Be2Ta (Fd-3m), at 3 GPa / r²SCAN / cell length a 6.472 angstrom / calculated density 9.752 g/cm³ / ⟨dNN⟩ 2.420 angstrom / min. Be–1NN distance 2.288 angstrom / distance from Be to its farthest first-shell neighbor 2.288 angstrom / relative volume change -1.664 % [measured: Be2Ta (Fd-3m) at ambient pressure: density = 9.79 g/cm³ (powder, pycnometry); Be2Ta (MgCu2 type, Fd-3m) at ambient pressure: a = 6.51 Å]
Ca7La (P-6m2) / r²SCAN / density of states N(E) averaged over approximately EF ± 0.2 eV 1.439 states/eV per atom
ordered Ta0.25Nb0.75Se2 (P2/m), uniaxial strain ∥ [100]: -0.75% / PBE / density of states N(E) averaged over approximately EF ± 0.4 eV 0.646 states/eV per atom
Na2Cu2TeO6 (C2/m), uniaxial strain ∥ [001]: +1.5% / PBEsol (remark: doubtful) / electron effective mass m* 5.03 mₑ
IrAgCdSn (P21), +0.8% biaxial strain in the (100) plane / PET-OMAD-S (machine-learned potential) / atomic volume 18.4 Å^3/atom
HfTiVN3 (P3m1) / PBEsol (remark: doubtful) / density of states N(E) averaged over approximately EF ± 0.2 eV 0.509 states/eV per atom
ordered Sn0.5Si0.5O2 (C2), (100) biaxial strain, ε = +1.5% / PBE / cell length a 5.305 angstrom / b-axis lattice constant 9.570 angstrom / unit-cell parameter c 9.137 angstrom / calculated density 3.019 g/cm³ / ⟨dNN⟩ 1.710 angstrom / min. Si–1NN distance 1.624 angstrom
AlBNAs (R3m) / PET-OMat-S (machine-learned potential) / frequency of the lowest Γ-point optical mode (negative values denote imaginary frequencies) 154.1 cm⁻¹
Pd / LDA / elastic stiffness constant C44 93.22 GPa / VRH Poisson's ratio 0.381 / polycrystalline P-wave velocity 4.986 km s⁻¹ / vt (polycrystal) 2.184 km s⁻¹ / ΘD (elastic) 303.9 K [measured: C44 = 71.2 GPa (0 K, low-temperature limit), Poisson's ratio = 0.39 (296 K, annealed), longitudinal speed of sound = 4540 m/s (fcc, 293 K), transverse speed of sound = 1932 m/s (polycrystal, 293 K), Debye temperature = 267 K]
LiMnAs (P4/nmm), (001) biaxial strain, ε = +1% / PBE / highest spin moment of any atom 3.967 Bohr magnetons [measured: LiMnAs (P4/nmm): ordered moment = 3.72 μB (for Mn, at 1.6 K, by neutron diffraction, on a powder)]
LiPt6Pd (P4/mmm), -1% uniaxial strain along [001] / PBEsol / density of states N(E) averaged over approximately EF ± 0.2 eV 1.010 states/eV per atom / strain energy 0.711 meV per atom / uniaxial stress (tension positive) -1.804 GPa
Ba2Mn2OSe2F2 (I4/mmm), spins ferromagnetic / HSEsol (remark: doubtful: the step to a band edge, which was taken from another method's bands, may not hold here) / computed energy band gap 2.32 eV
BaCaHf2O6 (I-42m) / PBEsol / electron effective mass m* 0.95 mₑ
ordered Sb2Se1.5Te1.5 (Pmn2_1) / PBE+D3(BJ) / atomic volume 28.8 Å^3/atom
ordered Cd0.5Mg0.5Te (P3m1) / PET-OMat-S (machine-learned potential) / polycrystalline shear modulus in the Voigt-Reuss-Hill approximation 12.70 GPa / E_VRH 33.96 GPa / elastic stiffness constant C11 53.48 GPa / elastic stiffness constant C12 28.95 GPa / elastic stiffness constant C13 22.38 GPa / elastic stiffness constant C33 58.61 GPa
Mg2CdZn3O6 (R3) / PBEsol / computed energy band gap 1.20 eV